Simulation summary

At the r2SCAN level, Rb2Ti2O5 [P-43m, #215] shows an energy gain on self-trapping of an excess electron of 0.48 eV, a self-trapped electron level depth of 1.09 eV and an energy level below the CBM of an electron self-trapped on Ti of 1.09 eV. According to r2SCAN, Nb2SiSe2 [P6_3/mmc, #194] has a bulk modulus K of 43 GPa. According to r2SCAN, RhGe2 [Cmcm, #63] has a net magnetic moment μ of 0.0 μB per atom. At the the study of doping limits (r2SCAN, against HSE06's band edges) level, AgAu2Sc3O6 [C2/m, #12] shows an E_F − E_V at the p-type doping limit of -0.86 eV and an n-type doping limit below the conduction band minimum of 1.79 eV. According to r2SCAN+rVV10, RbSc7Ta2B16O2 [R-3m] has a heat of formation of -1.2 eV per atom. According to r2SCAN+rVV10, Mg3As2 [I-42d, #122] has a V/N of 24 A^3/atom. In the lab, Mg3As2 (Pn-3m) shows a volume of 22.70 Å³/atom (diffraction). According to r2SCAN, against HSE06's band edges, a H_i center in Cu2CdSiS4 [I-42m, #121] has a donor energy level below the bottom of the conduction band of 0.94 eV, an acceptor CTL w.r.t. VBM of 1.37 eV, an energy separation between the deepest defect level and the nearest band edge of 0.94 eV and an E_f(H_i⁺, E_F = E_VBM) of 0.76 eV. At the r2SCAN+rVV10 level, NaOH [P4/nmm] shows a V/N of 10 A^3/atom. As measured, NaOH (P21/m) has a volume of 10.98 Å³/atom (diffraction). According to r2SCAN, Rb3LaIrO6 [R-3c, #167] has a largest atom-resolved magnetic moment of 1.11 μ_B, a μ_0M_s of 0.00 T and an energy gain of the FM state over the most stable alternative spin configuration of -11.8 meV per magnetic atom. According to HSE06, of the electrons alone, at long wavelengths, NdTbGaAlO6 [P2_1, #4] has a refractive index anisotropy (Δn) of 0.030 and a RI of 1.997. At the r2SCAN level, Sc8In23MoS48 [R3] (remark: the magnetic order is undecided) shows a largest atom-resolved magnetic moment of 1.95 μ_B, a μ_0M_s of 0.02 T and an energy gain of the FM state over the most stable alternative spin configuration of 0.0 meV per magnetic atom. According to HSE06, Cs3HfIBr6 [P4/mbm, #127] has a calculated electronic band gap of 3.9 eV. According to r2SCAN+rVV10, a (20-1) slab of Ta4Nb3Te14 [C2/m, #12] has a surface energy per unit area of 0.2 J m⁻². According to r2SCAN+rVV10, NaScZr2S6 [P-31m] has a ρ of 3.09 g/cm^3, an energy above the convex hull of competing phases of 16 meV atom⁻¹ and a cohesive energy of 5.45 eV per atom. At the r2SCAN level, Mg8Hg4Ti8O11 [R-3m, #166] (remark: the magnetic order is undecided) shows a largest atom-resolved magnetic moment of 0.45 μ_B, a μ_0M_s of 0.04 T, an absolute spin polarisation at the Fermi level of 21 % and an energy gain of the FM state over the most stable alternative spin configuration of 0.0 meV per magnetic atom. According to r2SCAN, MnCuGe [P-62m, #189] has a ρ of 7.28 g/cm^3, an energy above the convex hull of competing phases of 9 meV atom⁻¹, a cohesive energy of 3.78 eV per atom and a D(E_F) of 0.24 per eV per atom. At the HSE06 level, Na2Sn3O7 [P-1, #2] shows a calculated electronic band gap of 3.9 eV. At the PBE0 level, EuZr6WO16 [P1, #1] shows a calculated E_g^dir of 1.82 eV, a ρ of 6.58 g/cm^3 and an energy above the convex hull of competing phases of 83 meV atom⁻¹. At the r2SCAN level, Ca4Rh3H12 [Im-3m, #229] shows a ρ of 4.18 g/cm^3, an energy above the convex hull of competing phases of -22 meV atom⁻¹, a cohesive energy of 3.45 eV per atom and a D(E_F) of 0.13 per eV per atom. According to vdW-DF3-opt2, Pb2OIF [Cmme, #67] has a net magnetic moment μ of 0.0 μB per atom. According to r2SCAN, KThPt4 [F-43m, #216] has a shear modulus of elasticity of 58 GPa and a Young modulus of 155 GPa. According to r2SCAN, W6MoReSi16 [Pmma, #51] has a net magnetic moment μ of 0.0 μB per atom. According to HSE06, Si39C41 [P-4] has a V/N of 10 A^3/atom. According to r2SCAN+rVV10, a (001) slab of Ag2Al2TeSe3 [C2, #5] (remark: from the mean of two faces 0.3 eV apart) has an electron affinity χ from a semilocal functional of 4.08 eV and an ionisation potential from a semi-local functional of 5.76 eV. At the r2SCAN level, a (113) slab of LaNi3Ge3 [C2/m, #12] (remark: on (113), with the saddle 0.30 eV below the gas) shows a r2SCAN activation energy for H2O dissociation from the gas phase of 0.00 eV. According to r2SCAN, a (112) slab of Na2ZnTiS4 [I-4, #82] has a surface energy per unit area of 0.4 J m⁻². According to a search for hops corrected in HSE06 (with a learned potential, which alone relaxed some or all structures), LaGdUO6 [C2/m, #12] (remark: here with no correction for the supercell's size) has an activation energy for oxygen migration by the vacancy mechanism along the most favourable path, calculated with HSE06 of 0.11 eV. According to the study of adsorption in BEEF-vdW (on RPBE's structures), the (114) surface of MgPd2Ga [I4/mmm] (slab: large) has a BEEF-vdW error estimate for E_ads(H) of 0.09 eV, a BEEF-vdW ensemble standard deviation of the CO adsorption energy of 0.13 eV and a BEEF-vdW ensemble uncertainty in the adsorption energy difference between H and CO of 0.07 eV. According to r2SCAN, a (0001) slab of LiCuAl [P-3m1, #164] has a WF of 2.7 eV. According to r2SCAN, Ge2Sb [C2/m, #12] has a bulk modulus K of 36 GPa. At the G0W0 from r2SCAN (with r2SCAN's spin-orbit coupling added) level, Zn5In4As4Te5 [Imm2, #44] shows a minimum vertical band gap from one-shot GW with spin-orbit coupling of 1.23 eV and a calculated energy difference between the lowest direct and fundamental quasiparticle gaps (G₀W₀ including spin–orbit coupling) of 0.00 eV. At the r2SCAN+rVV10 level, Na2Sr3NdCuZn4Si5 [R3m, #160] shows a mean specific surface energy of the Wulff polyhedron of 0.51 J m⁻², a percentage of total facet area from the dominant form in the equilibrium morphology of 70 %, a flatness of the minimum-surface-energy crystal shape of 4.3, an elongation of the equilibrium morphology of 1, a degree of sphericity of the equilibrium crystal habit of 0.65 and an energy of formation for a particle 5 nanometres in size of -0.300 eV per atom.